First-principles data

Ta₂NbTi₂C₅ (R3m), +1% equibiaxial strain in (101̄0) by MACE-MPA-0 (machine-learned potential) => volume 11 Å³/atom
AlGaIn₂Se₆ (R3) by PBE (remark: doubtful) => density of states within about 0.2 eV of the Fermi level 0.020 states/eV per atom
WRuIr2O8 (Cmmm), +1% biaxial strain in the (010) plane by PBE (remark: doubtful) => energy relative to the unstrained cell 4.064 meV/atom
CoMnB₂ (Pmn2₁) by PBE => magnetic moment 0.5 μB/atom [expt.: Co0.5Mn0.5B (alloy, Pnma): saturation moment per atom = 0.4245 μB (VSM)]
spinel V₂LiO₄ by SCAN => density of states within about 0.4 eV of the Fermi level 0.290 states/eV per atom, spin polarisation near the Fermi level 91.85 %, largest spin moment on one atom 1.408 μB
ZrSi₂N₄ (Pm), -1% axial strain in the [100] direction by GFN1-xTB (tight binding) => energy relative to the unstrained cell 0.258 meV/atom, uniaxial stress, positive in tension -0.705 GPa
Zn₄MgS₃Se₂ (R3m), -0.8% equibiaxial strain in (0001) by PBEsol => calculated band gap 1.6 eV
ZrHf₄CN₄ (Imm2), -2.4% equibiaxial strain in (001) by r²SCAN => calculated band gap 0.0 eV